PBEsol gives Pb4GeTe5 [#139] (remark: doubtful) an average ε_∞ of 36.09 and an orientationally averaged refractive index in the long-wavelength limit of 6.008.
PBEsol predicts that K2TlInCl8 [#82] has an ε_s of 8.
HSE06+BSE predicts that Rb2MgSiSe4 [I-42m] has a refractive index at λ = 589 nm from the Bethe–Salpeter equation of 2.380.
SevenNet-l3i5 (machine-learned potential) gives CuAgHgI4 [#82] a speed of sound (shear waves, polycrystal) of 0.965 km/s and a Debye characteristic temperature from elastic data of 95.03 K.
PBEsol predicts that TiIr2In [#139] (on the lattice of HfIr2In) (remark: doubtful) has an intraband plasma frequency ω_p (isotropic average) of 4.659 eV, an ω_p (basal plane) of 2.190 eV, a ρ × λ (directional average) of 15.61 10⁻¹⁶ Ω m² and a basal-plane resistivity scaling figure of merit (ρ_0λ) of 67.36 10⁻¹⁶ Ω m².
revTPSS gives TiMoRu3Ir3 [#99] a cell volume per atom of 14 Å³/atom.
optB88-vdW gives Li2MgSiSe3S [#1] a cell volume per atom of 23 Å³/atom.
BEEF-vdW predicts that Cd3STe2 [#44] (remark: without LO-TO splitting) has an ω_max(Γ) of 240 cm⁻¹.
PBEsol predicts that potassium hydrogen difluoride (KHF2) [#166] has a cell volume per atom of 17 Å³/atom. When KHF2 (I4/mcm) is measured, the volume is 13.68 Å³/atom (diffraction).
DD-PBE0 predicts that Ag2ZnGeS4 [#7] (on the lattice of Ag2ZnSiS4) has a calculated E_g of 2.4 eV. In the lab, unstrained Ag2ZnGeS4 (phase not stated) shows a band gap of 2.5 eV (powder).
r2SCAN+SOC gives CaZrGeO5 [C2/c] (+1.6% biaxial strain in the (001) plane) a strain energy of 4.340 meV per atom and a direction-averaged in-plane stress σ_ip (positive for tension) of 3.171 GPa.
PBEsol+D4 predicts that NaHF [C2/m] has a cell volume per atom of 12 Å³/atom.
PBEsol gives calcium metavanadate (CaV2O6) [#12] (remark: without LO-TO splitting) an ω_max(Γ) of 995 cm⁻¹. Experimentally, it has a highest zone-centre phonon of 958 cm⁻¹ (powder, Raman spectroscopy).
CHGNet 0.3.0 (machine-learned potential) predicts that Hf3CO2 [Immm] has a cell volume per atom of 13 Å³/atom.
r2SCAN predicts that In5P2AsBi2 [R3m] (on the lattice of In5P2AsSb2) has an average nearest-neighbour interatomic distance of 2.644 Å and an average nearest-neighbor distance at the 4-coordinate Bi site of 2.814 Å.
r2SCAN-L predicts that ordered AlP0.6As0.4 [#160] (+2.4% biaxial strain in the (0001) plane, other dimensions held) has a calculated direct band gap of 2.321 eV.